Computed values

SnSSe (P2) was studied in r²SCAN, where its calculated band gap equals 0.61 eV. As measured, SnSSe (alloy, P-3m1) has a band gap of 1.59 eV (nanostructure, diffuse reflectance).
tetragonal Cd2GaLiTe4 (#82) was studied in PBEsol (remark: without LO-TO splitting), where its top optical phonon equals 342 cm-1.
Within PBEsol, trigonal Cl6CsInPb (#149) is found to have a calculated band gap of 3.33 eV.
orthorhombic Mg6S5Se (#21) was studied in r²SCAN, where its calculated smallest direct gap equals 3.892 eV.